First-principles data

Crystal, Space group, System, Functional, Result, lab value
SrMg2Si2O7, No. 63, -, hybrid DFT (HSE06), computed direct band gap 6.22 eV, -
GeSb2O5, No. 36, -, vdW-DF-cx, net spin moment 0.00 μB per atom, -
GeTe, No. 198, spin-unpolarized, DFT (r2SCAN), density 6.03 g cm⁻³; cohesive energy 3.08 eV atom⁻¹, "GeTe (R3m): cohesive energy 589 kJ/mol, or 3.05 eV per atom (heats of formation); GeTe (rhombohedral, low-temperature, R3m): density 6.2 g/cm³ (experimental density)"
HgIn2Se4, No. 227, -, hybrid DFT (HSE06), computed bandgap energy 0.38 eV, HgIn2Se4 (I-4): band gap 1.58 eV (experimental column of Table 2)